Calculations on ordered TiPtGe$_{0.6}$Si$_{0.4}$ [R3m, No. 160] (+2.4% biaxial strain in the (0001) plane) with SevenNet-0 (machine-learned potential) yield an energy relative to the unstrained cell of 7.637 meV/atom and a mean in-plane stress, positive in tension of 2.994 GPa.

Calculations on ordered Hf$_{0.5}$Ti$_{0.5}$Si [P2$_{1}$/m, No. 11] with DFT-r2SCAN yield a lattice constant a of 5.119 Å, a lattice constant b of 3.698 Å, a lattice constant c of 6.719 Å, a density of 7.378 g/cm³, a mean distance to the nearest neighbour of 2.524 Å and a β of the conventional cell of 90.93 °.

When Pd2Mn (Pnma) is measured, the ordered moment is 4 μB (orthorhombic, powder, for Mn, sample with 32 at% Mn, neutron diffraction). With DFT-PBE, we obtain for Pd$_{2}$Mn [Pnma, No. 62] a density of states within about 0.4 eV of the Fermi level of 0.535 states/eV per atom and a largest spin moment on one atom of 3.690 μB.

With DFT-PBEsol, we obtain for CaSi6N8 [Imm2] a mean electron mass of 1.46 m_e.

Calculations on ordered Ga$_{0.5}$In$_{0.5}$As [P3m1, No. 156] with PET-OMAD-S (machine-learned potential) yield a volume of 25.5 Å³/atom.

In experiments on TiCa2SiO6 (Fm-3m), the bulk modulus is 188 GPa (ultrasonic interferometry). Calculations on TiCa$_{2}$SiO$_{6}$ [P4/mmm, No. 123] with SevenNet-l3i5+D3(BJ) (machine-learned potential) yield a bulk modulus of 212 GPa.

Calculations on Sc3AlN4 [Pmmm] (-0.75% biaxial strain in the (100) plane) with DFT-r2SCAN yield a longest distance from N to its first shell of neighbours of 2.266 Å and a strain normal to the (100) plane of 0.324 %.

With MACE-MPA-0 (machine-learned potential), we obtain for Hf3TiCN3 [P4mm] (+2% biaxial strain in the (110) plane) a volume of 11.7 Å³/atom.

With DFT-PBEsol, we obtain for ordered In$_{0.5}$Ga$_{0.5}$AlO$_{3}$ [R3, No. 146] (-1% uniaxial strain along [0001]) an energy relative to the unstrained cell of 0.936 meV/atom and a uniaxial stress, positive in tension of -2.857 GPa.

Calculations on 1T-HfS$_{2}$ [P$\bar{3}$m1, No. 164] with GW (G₀W₀@PBE) yield a computed smallest direct gap of 2.693 eV.

Calculations on Sr2HfTiO6 [Pmm2] with DFT-r2SCAN (remark: doubtful: it includes the strain energy of another functional's geometry) yield an energy of formation of -3.58 eV/atom.

With optB88-vdW, we obtain for ordered Ge$_{0.875}$Si$_{0.125}$C [P3m1, No. 156] a density of states within about 0.4 eV of the Fermi level of 0.174 states/eV per atom.